rhombohedral CdCN2 (R-3m, No. 166), -1.6% biaxial strain in the (0001) plane
functional: vdW-DF3-opt1
atomic volume: 12.9 Å³/atom
lab value: unstrained CdCN2 (R-3m): volume = 13.10 Å³/atom (diffraction)

orthorhombic RbAsS3 (Immm, No. 71)
functional: r²SCAN
atomic volume: 29.5 Å³/atom

PbSnS2 (P4/mmm)
functional: LDA
atomic volume: 24.2 Å³/atom

Ba2ZnAsBi (P21/m), -3% biaxial strain in the (010) plane
functional: PBEsol
atomic volume: 33.2 Å³/atom

hexagonal Al3Co6Y2B (P-6m2, No. 187), -2% uniaxial strain along [0001]
functional: PBEsol
atomic volume: 13.4 Å³/atom

monoclinic Al7P6Sb (Cm, No. 8)
functional: PBEsol
atomic volume: 21.5 Å³/atom

InAl3PAs3 (Pmm2)
functional: r²SCAN
atomic volume: 23.5 Å³/atom

La3RhPd2Ga3 (P-62m)
functional: r²SCAN
atomic volume: 21.4 Å³/atom